First-principles data

LT-ZrMo2O8, +2% uniaxial strain along [010] by r²SCAN+D3(BJ)-ATM => low-frequency dielectric constant 11
Sc2CuAgSe4 (space group No. 8), at 1.5 GPa by DFT (r2SCAN) (remark: doubtful) => low-frequency dielectric constant 18
Cs2LiInF6 (space group No. 164) by DFT-PBEsol => low-frequency dielectric constant 10
ScGaAlN3 (space group No. 107) by DFT-PBEsol (remark: doubtful) => low-frequency dielectric constant 64
Li2TlAsI6 (space group No. 148), +1% uniaxial strain along [0001] by DFT-PBEsol => low-frequency dielectric constant 18
KMgN3O6 (space group R3) by DFT (r2SCAN) => low-frequency dielectric constant 7
Li2TiN2 (space group P-3m1), -1.2% uniaxial strain along [1-100] by DFT-PBEsol => low-frequency dielectric constant 98
La2Br4ICl (space group No. 38), at 1 GPa by DFT (r2SCAN) => low-frequency dielectric constant 9
Y2OH4 (space group R-3m) by r²SCAN+D3(BJ) => low-frequency dielectric constant 19
Ruddlesden-Popper Sr2TiO4 by r²SCAN+D3(BJ)-ATM => low-frequency dielectric constant 53 [lab value: static permittivity 39.41 (tetragonal Ruddlesden-Popper n=1, ceramic, Hakki-Coleman dielectric resonator)]
LiIrS2 (space group No. 166) by DFT-PBEsol (remark: doubtful: two programs disagree under PBEsol) => low-frequency dielectric constant 38
SiGeO4 (space group P1), +1% biaxial strain in the (100) plane, other dimensions held by DFT (r2SCAN) => low-frequency dielectric constant 5
Mg2PbGeP2As2 (space group C2) by DFT-PBEsol (remark: doubtful) => low-frequency dielectric constant 16
Be2Zn2SeS3 (space group No. 5) by DFT (r2SCAN) => low-frequency dielectric constant 8
Cs2Pd2PtSe4 (space group No. 69), -0.75% biaxial strain in the (010) plane by DFT-PBEsol (remark: doubtful) => low-frequency dielectric constant 10
Rb4OSe (space group No. 123) by DFT (LDA) (remark: doubtful) => low-frequency dielectric constant 10